DFT results

Cl1 Cu1 Mg1 P1 in No. 123 by PBE → V/N 17.8 Å³ per atom
ordered Hf<sub>0.5</sub>Zr<sub>0.5</sub>Se<sub>2</sub> in No. 11 by SevenNet-l3i5 (machine-learned potential) → V/N 23.4 Å³ per atom
Bi2 Ge1 Te4 in No. 166, under an applied pressure of 4 GPa by r2SCAN+rVV10 → V/N 29.8 Å³ per atom [observed: Bi2 Ge1 Te4 (R-3m) at ambient pressure: volume = 29.61 Å³/atom (diffraction)]
Si-III by spline MEAM (force field) → V/N 17.0 Å³ per atom [observed: volume = 18.26 Å³/atom (diffraction)]